Simulation summary

r²SCAN+rVV10 predicts that a neutral Mo-on-Nb antisite in NbMoSe4 (P-6m2) (24-atom cell, from the pure elements) (remark: doubtful: it includes the strain energy of another functional's geometry) has a formation energy of 0.60 eV.

PBEsol predicts that Hf2Pt5NiSi8 (Pm) has an electronic density of states near the Fermi level (within about 0.4 eV) of 0.480 states/eV per atom.

TPSS gives neutral antisite aluminum on the iridium sublattice in Ir3Al (Pm-3m) (simulation box of 32 atoms) an electronic density of states near the Fermi level (within about 0.4 eV) of 0.912 states/eV per atom.

PBEsol predicts that the (100) surface of Pb2SSe (Pmn21) (4.3 Å film) has a calculated smallest valence-to-conduction band gap at the same k-point of 1.740 eV. Experiment gives bulk PbS0.5Se0.5 (alloy, Fm-3m) a band gap of 0.33 eV (300 K).

PBE predicts that a substitutional fluorine impurity at the oxygen site (next to 2 Zr) in HfZrO4 (HZO) (P-4m2) (25% F-doped) (remark: doubtful) has a cell spin magnetic moment of 0.102 μ_B and a highest spin magnetic moment among all atomic sites of 0.038 μ_B.

HSE06@PBE gives WMoSeTe3 (P3m1) a calculated largest energy gap near the Fermi level of 1.108 eV and a calculated energy of the lowest unoccupied state relative to the highest occupied state of 1.108 eV.

PET-MAD-S 1.6 (machine-learned potential) predicts that Na5LiCl4Br2 (C2) has a volume of 22.6 Å^3/atom.

PBE gives MgCd2In2SiO8 (Cm) an electron effective mass of 0.23 m_0.

revPBE predicts that a sheet of VSnS3Se (P21/m) (2 layers) has an electronic density of states near the Fermi level (within about 0.2 eV) of 0.482 states/eV per atom, a spin polarisation in the vicinity of the Fermi level of 57.71 % and a highest spin magnetic moment among all atomic sites of 0.935 μ_B.

LDA gives the (110) surface of gamma''-iron mononitride (slab thickness = 7.4 Å) (remark: doubtful) a vacuum work function of 5.37 eV.

PBE gives the (010) surface of Hf4ZnSn (C2/m) (slab thickness = 5.4 Å) an electronic density of states near the Fermi level (within about 0.2 eV) of 1.034 states/eV per atom.

PBEsol predicts that a neutral indium-site vacancy (site 2 of 2) in YScInN3 (P3m1) (simulation box of 36 atoms) (remark: doubtful: the moment doesn't fit the electron count, so bands are partly filled on this k-mesh) has a cell spin magnetic moment of 1.936 μ_B and a highest spin magnetic moment among all atomic sites of 0.250 μ_B.

LDA predicts that GeSe2 (germanium diselenide) (Fdd2) has a calculated band gap of 1.25 eV. As measured, GeSe2 (amorphous) has an optical gap of 2.2 eV (optical absorption).

PBEsol predicts that the (001) surface of alpha-tellurium dioxide (slab thickness = 5.6 Å) has a VBM depth below vacuum of 5.92 eV.

PBEsol gives the (100) surface of AgNiIn (I4mm) (6.3 Å film) a vacuum work function of 4.34 eV.

r²SCAN+D3(BJ) predicts that a neutral iodine-site vacancy (site 2 of 2) in TaCl2I2 (Immm) (simulation box of 30 atoms) has a mean radial displacement of the defect's first coordination shell (positive outward) of 0.095 Å and a largest host-atom relaxation distance of 0.168 Å.

PBEsol predicts that a (010) surface slab of Cu2Al3 (parent-cubic {331} orientation, with a thickness of about 9 Å) has a calculated band gap of 0.00 eV.

BLYP gives the (110) surface of MnCoPdNi (Pmm2) (slab thickness = 8.5 Å) a vacuum work function of 4.19 eV.

HSE06 predicts that a substitutional cobalt impurity at the silicon site (next to 4 Si) in GeSi3 (P-4m2) (substitution level 1/24) has a calculated energy of the lowest unoccupied state relative to the highest occupied state of 0.000 eV.

HSE06+D3(BJ) predicts that O substituting for N (site 2 of 2) in beta-Si3N4 (P63/m) (4.17% O) has a calculated largest energy gap near the Fermi level of 5.640 eV and a calculated energy of the lowest unoccupied state relative to the highest occupied state of 0.000 eV. Experiment gives undoped Si3N4 (amorphous) a band gap of 5.0 eV (stoichiometric).

PET-OMAD-S (machine-learned potential) gives the (11-20) surface of CdHgSSe (P3m1) (slab thickness = 4.3 Å) a surface energy per unit area of 0.22 J/m².

PBE0@PBE gives the (10-10) surface of wurtzite BeO (P63mc) (7.0 Å film) a calculated band gap of 7.97 eV. In the lab, bulk BeO (P63mc) shows a band gap of 10.6 eV.

PET-OMat-S (machine-learned potential) gives the (010) surface of IrWO5 (Amm2) (slab thickness = 5.9 Å) a surface energy per unit area of 0.80 J/m².

PET-OMat-S (machine-learned potential) predicts that the (110) surface of NbC (niobium carbide) (F-43m) (slab thickness = 6.8 Å) has a surface energy per unit area of 1.81 J/m². When NbC (Fm-3m) is measured, the mean surface energy is 2.35 J/m².

WC gives the (11-20) surface of MgCdZn3Se5 (R3m) (8.2 Å film) an electron affinity χ of 3.91 eV.

r2SCAN predicts that the (0001) surface of Co3Ru (P63/mmc) (4.0 Å film) (remark: doubtful: it includes the strain energy of another functional's geometry) has a surface energy per unit area of 2.15 J/m².

PBE+D3(BJ) gives a free-standing 2D crystal of BiVP2Br2 (Pm) (1-layer-thick film) an average nearest-neighbor distance of 2.491 Å, a thickness d from the bottommost to the topmost atom of 3.188 Å, a unit-cell edge length a of 3.700 Å and a length of lattice vector b of 6.750 Å.

PBE gives the (001) surface of InBi (indium bismuthide) (P4/nmm) (slab thickness = 5.0 Å) an electronic density of states near the Fermi level (within about 0.2 eV) of 0.374 states/eV per atom.

PET-OMat-S (machine-learned potential) gives a neutral N vacancy in a sheet of HfNI (under -2% of biaxial strain in its plane, 24-atom cell, from the pure elements) a formation energy of 3.42 eV.

PBE predicts that Be substituting for Ga in zinc-blende GaAs (F-43m) (1 in 27) (remark: doubtful) has a substitution energy of 0.65 eV.

revPBE+D3(BJ) gives the (110) surface of rutile SnO2 (P42/mnm) (10.2 Å film) an electron affinity χ of 6.39 eV. In the lab, SnO2 (P42/mnm) shows an electron affinity of 4.45 eV.

LDA gives the (001) surface of FeB-type zirconium monosilicide (slab thickness = 7.9 Å) (remark: doubtful: it includes the strain energy of another functional's geometry) a surface energy per unit area of 2.61 J/m².